Calculated properties

Within MACE-MPA-0 (machine-learned potential), Hf2O8TaZr in Amm2, #38 (remark: without LO-TO splitting) is found to have a top optical phonon of 652 cm-1.
Zn2SeTe in R3m (+2% uniaxial strain along [0001]) was studied in PBEsol (remark: without LO-TO splitting), where its top optical phonon equals 205 cm-1.
Within PBE, AsGaInP in P3m1, #156 (-2% [0001] uniaxial strain) (remark: without LO-TO splitting) is found to have a top optical phonon of 334 cm-1.
GaO3Sc in R32, #155 (-1.2% biaxial strain parallel to (0001)) was studied in PBE (remark: without LO-TO splitting), where its top optical phonon equals 643 cm-1.
MoN2Ta in P-3m1, #164 was studied in PBEsol (remark: without LO-TO splitting), where its top optical phonon equals 603 cm-1.
Within PET-OMat-S (machine-learned potential), ordered Ge0.25Si0.75 in R3m, #160 (+3% biaxial strain parallel to (0001)) (remark: without LO-TO splitting) is found to have a top optical phonon of 469 cm-1. In experiments on Ge0.25Si0.75 (diamond-type random alloy, Fd-3m), the highest zone-centre phonon is 502 cm⁻¹ (film, 300 K, Raman scattering).
Within SevenNet-0 (machine-learned potential), O9Sn3TiZr2 in Amm2, #38 (remark: without LO-TO splitting) is found to have a top optical phonon of 719 cm-1.
YLuO3 in R32 was studied in PBE (remark: without LO-TO splitting), where its top optical phonon equals 577 cm-1.
wurtzite Si0.5Ge0.5 in P63mc, #186 (+3.6% biaxial strain parallel to (0001)) was studied in PBEsol (remark: without LO-TO splitting), where its top optical phonon equals 383 cm-1. Experimentally, Si0.5Ge0.5 (diamond-type random alloy, Fd-3m) has a highest zone-centre phonon of 490 cm⁻¹ (film, 300 K, Raman scattering).
LiScCoH5 in P4/nmm (+1.5% biaxial strain in the (001) plane) was studied in PBE (remark: without LO-TO splitting), where its top optical phonon equals 1799 cm-1.
Within MACE-MPA-0 (machine-learned potential), MoN2Nb in Pmm2, #25 (remark: without LO-TO splitting) is found to have a top optical phonon of 554 cm-1.
Within PBE, a nanosheet of ordered Hf0.4Zr0.6S2 (remark: without LO-TO splitting) is found to have a top optical phonon of 328 cm-1.
Within MACE-MPA-0 (machine-learned potential), BaCo2Li9 in P6/mmm, #191 (remark: without LO-TO splitting) is found to have a top optical phonon of 338 cm-1.
HfO8SiZr2 in Cmmm, #65 was studied in SevenNet-l3i5 (machine-learned potential) (remark: without LO-TO splitting), where its top optical phonon equals 777 cm-1.
Within Stillinger-Weber (force field), Cd4HgSe2Te3 in Imm2, #44 (remark: without LO-TO splitting) is found to have a top optical phonon of 248 cm-1.
Within PBEsol, Pb2S3Sn in Immm, #71 (+3% biaxial strain parallel to (001)) (remark: without LO-TO splitting) is found to have a top optical phonon of 210 cm-1.